Calculated properties

Compound  Space group  System  Method  Remark  Atomic volume [Å^3/atom]  lab value
SrIrCoSi2 (strontium iridium cobalt silicide)  I-4m2  -  LAK  -  17.5  -
LiInAs (lithium indium arsenide)  P-3m1  -  PET-OMat-S (machine-learned potential)  -  23.6  -
CuHg2InSe4  I-4  -  SevenNet-0 (machine-learned potential)  -  28.1  -
TiHf3B4  Pmm2  -  GGA-PBEsol  -  12.1  -
pyrochlore Ca2Ta2O7  -  -  GGA-PBEsol  -  12.8  volume 12.67 Å³/atom (diffraction)
ZnGa2SiAs4  I-42m  -  OFR2  -  21.8  -
MgCN2  P6_3/mmc  -  MACE-MPA-0 (machine-learned potential)  -  11.5  -
YVO4 (yttrium vanadium oxide)  I4_1/amd  -  SevenNet-0+D3(BJ) (machine-learned potential)  -  13.6  volume 13.28 Å³/atom (diffraction)
Nb5Mo3  P4/mmm  -  MACE-MPA-0 (machine-learned potential)  -  17.2  -
Sc2CF2  R-3m  +2.25% biaxial strain in the (0001) plane  r2SCAN+D3(BJ)  -  13.4  -
Al3NP2  Imm2  -  GGA-PBEsol  -  16.4  -
Ba2CrNbSO5  I4mm  -  GGA-PBEsol  not the ground state  14.3  -
Au2CdSiS4  I-42m  -  HISS  -  21.7  -
intermetallic VCo3Zn2  P4/mmm  -  PET-OMat-S (machine-learned potential)  -  11.9  -
IrCu3Al2  Cmmm  -  vdW-DF3-opt2  -  13.0  -
RbCdSbBr5Cl  P1  -  PET-OMat-S+D3(BJ) (machine-learned potential)  -  35.1  -
Sr2Mg2Au2Si3Ge  C2  -  HSE12+SOC  -  20.6  -
CsCl-type MnRh  -  -  MS-PBEl  not the ground state  13.9  volume 14.20 Å³/atom (diffraction)
MgCu2Se2  R-3m  -  GGA-PBEsol  -  17.7  -
WAlO4 (tungsten aluminum oxide)  Cmmm  -  r²SCAN  -  9.9  WAlO4 (C2/m): volume 9.78 Å³/atom (diffraction)
Ti2InO (titanium indium oxide)  P6_3/mmc  -  GGA-PBEsol  -  14.0  -
Sn3Ge3Si2  P3m1  -  r2SCAN+SOC  -  26.4  -
Pb2SnSTeSe  C2  -  GGA-PBEsol  doubtful: it relaxed to a cell whose proportions differ from the given one's by over 8%  28.5  -
Pd  R-3m  -  MACE-MPA-0 (machine-learned potential)  -  15.6  Pd (Fm-3m): volume 14.71 Å³/atom (diffraction)
intermetallic Ag5Pd  R32  -  EAM (force field)  -  16.7  -
Pb3CdSe4 (lead cadmium selenide)  C2/m  -1.5% biaxial strain in the (010) plane  DFT-LDA  -  25.9  -
InAl4N2P3  R3m  +1% biaxial strain in the (10-10) plane  HISS+SOC  -  17.1  -
Fe3CoS4  I-42m  -  r2SCAN+D3(BJ)  -  15.6  -
SbNSe  P2_1/c  -  PBEsol+D3  doubtful: the cell isn't fully relaxed  27.8  -
Rb2HfIBr5  I4mm  -  r²SCAN  -  36.3  -
intermetallic TiMo2  Fd-3m  -  HSEsol  -  16.2  -
intermetallic Pt2SnPb  P-6m2  -  HISS  -  20.8  -